DFT results

CoCuAl2 [Pmn21, no. 31], (100) slab, slab thickness = 6.2 Å by LDA => work function φ 4.76 eV
Ni3CuSn2 [P-6m2, no. 187], (11-20) slab, slab thickness = 6.5 Å by r²SCAN => work function φ 4.58 eV
Li2ZnGe [F-43m, no. 216], (110) slab, slab thickness = 10.8 Å by GGA-PBEsol => work function φ 3.35 eV
monoclinic Cr3Se4 [C2/m, no. 12], (001) slab, slab thickness = 11.4 Å by GGA-PBE => work function φ 4.85 eV
Te [P3121, no. 152], (0001) slab, slab thickness = 8.0 Å by r²SCAN => work function φ 4.68 eV; vs experimental value: Te (P3121): work function = 4.8 eV (photoelectric)
ordered Hf0.5Ti0.5SSe [Pm, no. 6], isolated sheet, 3-layer by PBE+D3(BJ) => work function φ 5.44 eV
TiSi [Cmmm], (010) surface, 8.4 Å film by r²SCAN => work function φ 3.53 eV
Hf2TiN3 [Immm], (010) surface, 8.9 Å film by r2SCAN+rVV10 => work function φ 2.24 eV
Mo2Co2Ni [I4/mmm], (110) surface, 3.7 Å film by GGA-PBEsol => work function φ 4.51 eV
V2AlC MAX phase, (11-20) slab, slab thickness = 4.3 Å by GGA-PBEsol => work function φ 4.21 eV
pyrite-type PdSe2, (010) slab, slab thickness = 12.7 Å by GGA-PBEsol => work function φ 4.90 eV; vs experimental value: PdSe2 (puckered pentagonal layered, Pbca): work function = 4.88 eV (film, 20 layers, Kelvin probe force microscopy)
Mg2ZnO3 [P21/m], (100) surface, 10.2 Å film by PBEsol+D3(BJ) => work function φ 5.29 eV
Ni2PAsS2 [P21, no. 4], (001) slab, slab thickness = 5.6 Å by GGA-PBE => work function φ 4.83 eV
Ca2CuO2Cl2 [I4/mmm, no. 139], (100) slab, slab thickness = 7.6 Å by AM05 => work function φ 4.82 eV
PtF4 [Fdd2, no. 43], (110) slab, slab thickness = 10.1 Å by GGA-PBE => work function φ 8.29 eV
PtNiSi2 [Pmn21, no. 31], (100) slab, slab thickness = 7.0 Å by GGA-PBE => work function φ 4.84 eV
TiSSe [P3m1, no. 156], isolated sheet, 3-layer by PBE+D3(BJ) => work function φ 5.39 eV
NbSnS4 [P2/m, no. 10], isolated sheet, 2-layer by GGA-PBE => work function φ 5.84 eV
Ta5As4 [I4/m, no. 87], (110) slab, slab thickness = 13.8 Å by r²SCAN => work function φ 4.00 eV
IrCu [R-3m], (11-20) surface, 4.0 Å film by GGA-PBEsol => work function φ 4.53 eV
3R-NbS2, isolated sheet, 1L by LDA => work function φ 6.34 eV
Li2GaPTe, slab cut parallel to the (110) plane, thickness t ≈ 10 Å (ordered-cell indices) by GGA-PBEsol => work function φ 4.59 eV
W2B [I4/mcm], (101) surface, 3.6 Å film by r²SCAN => work function φ 4.00 eV
BiSb, slab cut parallel to the (11-20) plane, thickness ~9 Å, Sn replacing the outermost Sb atoms by GGA-PBEsol => work function φ 4.16 eV